First-principles data

Q: What does GGA-PBE give for tetragonal Pb2ZrSnO6 [P4/mmm] (at 2.5 GPa) (remark: doubtful)?
A: The harmonic average of the effective mass of holes over crystal directions is 1.671 m0.

Q: What does optB88-vdW give for Rb2ScAgBr6 [Fm-3m] (+4.5% biaxial strain in the (111) plane, other dimensions held) (remark: doubtful)?
A: The harmonic average of the effective mass of holes over crystal directions is 1.574 m0.

Task: estimate the optB88-vdW result for orthorhombic HfSiO4 [Cmmm] (remark: without LO-TO splitting).
Answer: ω_max(Γ) 839 cm⁻¹
In the lab, HfSiO4 (I41/amd) shows a highest zone-centre phonon of 1022 cm⁻¹ (powder, Raman spectroscopy).

Task: estimate the MACE-MPA-0 (machine-learned potential) result for 3R-CuInO2.
Answer: formation enthalpy -1.28 eV/atom